Calculated properties

| compound | space group | case | theory | calculated smallest direct gap [eV] | measured |
|---|---|---|---|---|---|
| Mg₂O₄Pd | Cmmm, No. 65 | - | DFT-HSE06 | 3.514 | - |
| ordered In₀.₅Ga₀.₅P | P3m1, No. 156 | -2.25% uniaxial strain along [1-100] | rSCAN | 0.986 | unstrained In0.5Ga0.5P (alloy, F-43m): band gap 1.9 eV (295 K) |
| ordered K₀.₅Na₁.₅Te | P4̄m2, No. 115 | - | DFT-HSE06 | 2.795 | - |
| AlIn₃P₃Sb | Pmm2, No. 25 | - | MGGAC | 1.543 | - |
| O₆PbSn₂Sr | R3, No. 146 | +0.8% uniaxial strain along [0001] | DD-r2SCANH+SOC | 4.600 | - |
| 2H-molybdenum(IV) telluride | - | - | DSH | 1.406 | smallest direct gap 1.06 eV (spectroscopic ellipsometry) |
| Br₂CdFTl | P2₁/m, No. 11 | +1% biaxial strain in the (001) plane, other dimensions held | DFT-HSE06 | 4.260 | - |
| AlGaN₃Sc | I4mm, No. 107 | +1.6% uniaxial strain along [001], other dimensions held | DFT-HSE06 | 2.017 | - |
| ordered Ge₀.₃₇₅Si₀.₆₂₅ | I4̄2m, No. 121 | - | QSGW | 1.182 | - |
| GeS₄SbSc | R3m, No. 160 | - | HSEsol | 0.851 | - |
| AlB₂GaN₄ | Amm2, No. 38 | -0.8% biaxial strain in the (001) plane | DFT-r2SCAN | 3.774 | - |
| silver(I) metaphosphate (AgPO₃) | C2/m, No. 12 | - | mBJ | 2.540 | - |